First-principles data

crystal & symmetry & method & result & experiment \\
\hline
Pd$_2$Y & No. 139 & r²SCAN & compression modulus 110 GPa & - \\
PtCo & No. 129 & r²SCAN & modulus of rigidity (G) 92 GPa; Young's modulus E 245 GPa & PtCo (phase not stated): Young's modulus 196.13 GPa (tempered after quenching, partly ordered) \\
AlIn$_2$Pd$_5$ & No. 55 & r²SCAN & compression modulus 152 GPa & - \\
1T-PtS2 & P-3m1 & optB86b-vdW & crystallographic density D$_x$ 7.86 g cm⁻³; energy relative to competing phases -103 meV per atom & density 7.66 g/cm³ (298 K) \\
(112)-oriented Cu$_2$SiO$_4$ surface & No. 141 & r²SCAN+U & surface formation energy 1.41 J/m^2 & - \\
AuI (gold(I) iodide) & No. 154 & r²SCAN & compression modulus 7 GPa & AuI (P42/ncm): bulk modulus 18.1 GPa (295 K, synchrotron powder XRD in a diamond-anvil cell to 3.3 GPa) \\
Au$_2$Ca$_6$Si$_9$ & No. 42 & r²SCAN & cell volume per atom 22.0 A^3/atom & - \\
TcPb$_6$KS$_{24}$ & No. 6 & HSE06 & calculated energy band gap 0.40 eV & - \\
BeCaGe & No. 129 & r²SCAN & formation energy from the elements -0.45 eV atom⁻¹ & - \\
AlSbO4 & I41md & HSE06 & formation energy from the elements -2.15 eV atom⁻¹ & - \\
Ba$_{12}$SrO$_{20}$ & No. 107 & r²SCAN & magnetic moment 0.00 μB/atom & - \\
Zn$_4$Pd$_{30}$As & No. 47 & r²SCAN & magnetic moment 0.00 μB/atom & - \\